Simulation summary

Formula & Space group & System & Method & Remark & Bulk modulus B0 [GPa] & measured \\
\hline
LuInSn & Imma & - & PET-OMAD-S (machine-learned potential) & - & 66 & - \\
WS3 & Pm-3m & - & DFT-PBE & - & 96 & - \\
ordered ZnTe0.75Se0.25 & P-43m & - & DFT-PBEsol & - & 53 & - \\
RhPt2Ni & P3m1 & - & PET-OMat-S (machine-learned potential) & - & 222 & - \\
B2NP & P-6m2 & - & rVV10 & - & 87 & - \\
AlNbO2Se2 & Cmmm & - & PET-OMat-S (machine-learned potential) & - & 134 & - \\
rock salt VN & Fm-3m & - & GFN1-xTB (tight binding) & doubtful: the cell's symmetry or starting geometry may have kept it from a lower structure & 160 & VN (B1, Fm-3m): bulk modulus = 268 GPa (film on MgO substrate) \\
ordered GaP0.5As0.25Sb0.25 & Amm2 & constrained to the In4P2AsSb lattice & GFN1-xTB (tight binding) & - & 27 & - \\
FeMnNiPt & P4/mmm & - & MACE-MPA-0 (machine-learned potential) & - & 188 & - \\
Ga2AlPAs2 & I-4m2 & - & DFT-PBE & - & 68 & - \\
In4As3N & P-43m & - & DFT-PBEsol & doubtful: differences from other cells or methods may come from unequal k-meshes, smearings or other settings & 67 & - \\
MoTaS4 & P-6m2 & - & rVV10 & - & 56 & - \\
Cr3TaCN3 & P3m1 & - & PET-OMat-S (machine-learned potential) & - & 277 & - \\
MnFePd6 & Fm-3m & - & DFT-r2SCAN & - & 175 & - \\
Cr2F5 & C2/c & - & DFT-PBE & - & 42 & - \\
CuPt-ordered In0.5Ga0.5As & - & - & DFT-r2SCAN & - & 62 & - \\
Pb3SnTi2O9 & P4mm & - & MACE-MPA-0 (machine-learned potential) & - & 69 & - \\
Sn2CGe & Cm & - & SevenNet-l3i5 (machine-learned potential) & - & 71 & - \\
ordered Hf0.5Ti1.5CN & Pmm2 & - & PET-OMAD-S (machine-learned potential) & - & 253 & - \\
LaBiGa2O6 & P-3m1 & - & MACE-MPA-0 (machine-learned potential) & - & 137 & - \\
ordered Ga0.4Al0.6P0.8As0.2 & R3m & - & GFN1-xTB (tight binding) & - & 66 & - \\
CoPdNi & P3m1 & - & EAM (force field) & - & 160 & - \\
ZrSSe & P3m1 & - & PBE+D3(BJ) & - & 38 & - \\
B1 PbS & - & - & DFT-PBEsol & - & 60 & bulk modulus = 58.6 GPa (295 K, Voigt-Reuss-Hill average of measured elastic constants) \\
TiFeCoNi & Pmm2 & - & MACE-MPA-0 (machine-learned potential) & - & 169 & - \\
Mg2Cu3O5 & R3m & - & MACE-MPA-0 (machine-learned potential) & - & 119 & - \\
ordered Ge0.25Sn0.75O2 & C2/m & - & DFT-r2SCAN & - & 215 & - \\
ordered InP0.375As0.625 & Pm & - & PET-OMat-S+D3(BJ) (machine-learned potential) & - & 57 & - \\
Ga3Al3P5Sb & P3m1 & - & GFN1-xTB (tight binding) & - & 69 & - \\
B2 YZn & Pm-3m & - & CHGNet 0.3.0 (machine-learned potential) & - & 54 & bulk modulus = 62 GPa \\
gray tin (Sn) & - & - & DFT-PBE & - & 37 & bulk modulus = 42.6 GPa (α (diamond cubic)) \\
H12CuGeN2O6 & P-1 & - & SevenNet-0+D3(BJ) (machine-learned potential) & doubtful: it relaxed to a cell whose proportions differ from the given one's by over 8% & 49 & - \\